Simulation summary

GFN1-xTB (tight binding) predicts that wurtzite GaAs (space group P6₃mc) has a shear modulus (Hill average) of 29.79 GPa, a Young's modulus (Hill average) of 75.82 GPa, an energy relative to the zinc blende structure of 4.91 meV/atom, a Poisson's ratio (Hill average) of 0.273, a Vickers hardness (empirical estimate) of 4.498 GPa and a longitudinal speed of sound in a polycrystal of 4.372 km/s. Experiment gives GaAs (F-43m) a Young's modulus of 124 GPa, a Poisson's ratio of 0.244 (isotropic average of measured elastic constants) and a longitudinal speed of sound of 5.24 km/s. Experiment gives GaAs (cubic, F-43m) a Knoop hardness of 750 kgf/mm² (298 K). Experiment gives GaAs (phase not stated) a shear modulus of 46.6 GPa (isotropic average).
PBE gives Li₄AsI (space group I4/mmm) a density of 2.803 g/cm³, a mean distance to the nearest neighbour of 2.834 Å, a lattice constant a of 6.046 Å, a lattice constant c of 7.443 Å and a mean distance from the Li site to its 8 nearest neighbours of 2.928 Å.
PBEsol gives GeTeO₄ (space group Cmmm) a lattice constant a of 6.756 Å, a lattice constant b of 6.798 Å, a lattice constant c of 3.095 Å, a density of 6.172 g/cm³, a mean distance to the nearest neighbour of 1.962 Å and a shortest distance from Ge to its first shell of neighbours of 1.900 Å.
AM05 gives YScIn2N4 (space group P2/m) a theoretical band gap of 1.80 eV.
rev-vdW-DF2 predicts that SnMoSe4 (space group P-6m2) has a lattice constant a of 3.519 Å, a lattice constant c of 12.90 Å, a density of 6.367 g/cm³, a mean distance to the nearest neighbour of 2.657 Å, a shortest distance from Mo to its first shell of neighbours of 2.589 Å and a longest distance from Mo to its first shell of neighbours of 2.589 Å.
r²SCAN predicts that Ti₂AgCu₃ (space group P3m1) has a lattice constant a of 2.731 Å, a lattice constant c of 13.34 Å, a density of 7.597 g/cm³ and a mean distance to the nearest neighbour of 2.655 Å.
PET-OMat-S (machine-learned potential) gives Ti₄Pt₃CoSi₈ (space group Pm) a volume of 15.3 Å³ per atom.
PET-MAD-S 1.6+D3(BJ) (machine-learned potential) gives Ag₂Al₂Se₃Te (space group C2) a formation energy of -0.63 eV per atom.
PBEsol gives Pb₂ZrRuO₆ (space group P4/mmm) (remark: doubtful: a missing or small moment may come from starting with too little spin, or none) a density of states within about 0.2 eV of the Fermi level of 0.357 states/eV per atom, a spin polarisation near the Fermi level of -2.18 % and a largest spin moment on one atom of 0.970 μB.
PET-OMat-S (machine-learned potential) gives TaSi₇C₈ (space group P3m1) a volume of 11.0 Å³ per atom.
PBEsol gives InGa₃Al₂P₂As₄ (space group P1) an energy relative to the P1 order with 50% unlike pairs of 1.580 meV/atom.
MACE-MPA-0 (machine-learned potential) predicts that K4NaCl5 (space group I4/m) has a volume of 31.0 Å³ per atom.